* FeSbO4 (I4_1md, No. 109): hybrid DFT (HSE06) largest site-resolved magnetic moment 4.04 Bohr magnetons, μ_0M_s 0.00 T, energy advantage of parallel spin alignment over the best alternative arrangement -94 meV per magnetic atom
* CrVO4-type FeVO4: PBE+U largest site-resolved magnetic moment 3.89 Bohr magnetons, μ_0M_s 0.00 T, energy advantage of parallel spin alignment over the best alternative arrangement -41 meV per magnetic atom; vs experiment: FeVO4 (P-1): ordered moment 4.51 μB (for Fe, the largest of three sites, along the ellipse's major axis, at 2 K, by neutron diffraction)
* Cu2ZnO4 (Imma, No. 74): DFT (r2SCAN) largest site-resolved magnetic moment 0.99 Bohr magnetons, μ_0M_s 0.65 T, magnitude of the spin polarisation of the Fermi-level density of states 81 %, energy advantage of parallel spin alignment over the best alternative arrangement 19 meV per magnetic atom
* TiMoBr6 (P4_2/m, No. 84): r2SCAN+U+rVV10 (remark: the magnetic order is undecided) largest site-resolved magnetic moment 2.26 Bohr magnetons, μ_0M_s 0.00 T
* BaLaNiO4 (I4mm, No. 107): r2SCAN+rVV10 (remark: the magnetic order is undecided) largest site-resolved magnetic moment 1.02 Bohr magnetons, μ_0M_s 0.00 T, magnitude of the spin polarisation of the Fermi-level density of states 0.0 %, energy advantage of parallel spin alignment over the best alternative arrangement -2 meV per magnetic atom
* Y3FeO6 (Cmc2_1, No. 36): DFT (PBE) largest site-resolved magnetic moment 3.46 Bohr magnetons, μ_0M_s 0.00 T, energy advantage of parallel spin alignment over the best alternative arrangement -2 meV per magnetic atom
* Cr2IrB2 (Cmmm, No. 65): DFT (r2SCAN) largest site-resolved magnetic moment 2.02 Bohr magnetons, μ_0M_s 0.00 T, magnitude of the spin polarisation of the Fermi-level density of states 0.0 %, energy advantage of parallel spin alignment over the best alternative arrangement -64 meV per magnetic atom
* Li4CuTeO6 (C2/m, No. 12): DFT (r2SCAN) largest site-resolved magnetic moment 0.65 Bohr magnetons, μ_0M_s 0.00 T, energy advantage of parallel spin alignment over the best alternative arrangement -25.1 meV per magnetic atom
* TiOI (Pmmn): DFT (r2SCAN) (remark: the magnetic order is undecided) largest site-resolved magnetic moment 0.69 Bohr magnetons, μ_0M_s 0.17 T, energy advantage of parallel spin alignment over the best alternative arrangement 0.0 meV per magnetic atom
* Mn2Mo3O8 (R3m, No. 160): r2SCAN+U largest site-resolved magnetic moment 4.19 Bohr magnetons, μ_0M_s 0.00 T, energy advantage of parallel spin alignment over the best alternative arrangement -22 meV per magnetic atom; vs experiment: Mn2Mo3O8 (P63mc): ordered moment 4.2 μB (for Mn, 2 K, neutron powder diffraction)
* rutile RuO2: DFT (r2SCAN) largest site-resolved magnetic moment 0.75 Bohr magnetons, μ_0M_s 0.00 T, magnitude of the spin polarisation of the Fermi-level density of states 0.0 %, energy advantage of parallel spin alignment over the best alternative arrangement -31 meV per magnetic atom
* KTi2F7 (C2, No. 5): r2SCAN+U largest site-resolved magnetic moment 0.69 Bohr magnetons, μ_0M_s 0.00 T, energy advantage of parallel spin alignment over the best alternative arrangement -22 meV per magnetic atom
* CrCoSb2 (P-3m1): DFT (r2SCAN) largest site-resolved magnetic moment 3.18 Bohr magnetons, μ_0M_s 0.54 T, magnitude of the spin polarisation of the Fermi-level density of states 44 %, energy advantage of parallel spin alignment over the best alternative arrangement 41 meV per magnetic atom
* Cu3MoO6 (P1, No. 1): DFT (r2SCAN) largest site-resolved magnetic moment 0.60 Bohr magnetons, μ_0M_s 0.00 T, energy advantage of parallel spin alignment over the best alternative arrangement -25 meV per magnetic atom
* Ba3Cr2O8 (R-3m, No. 166): DFT (PBE) largest site-resolved magnetic moment 0.72 Bohr magnetons, μ_0M_s 0.11 T, magnitude of the spin polarisation of the Fermi-level density of states 100 %, energy advantage of parallel spin alignment over the best alternative arrangement 8 meV per magnetic atom
* Fe2Co2Al (R-3m, No. 166): DFT (r2SCAN) largest site-resolved magnetic moment 2.84 Bohr magnetons, μ_0M_s 1.71 T, magnitude of the spin polarisation of the Fermi-level density of states 24 %, energy advantage of parallel spin alignment over the best alternative arrangement 178 meV per magnetic atom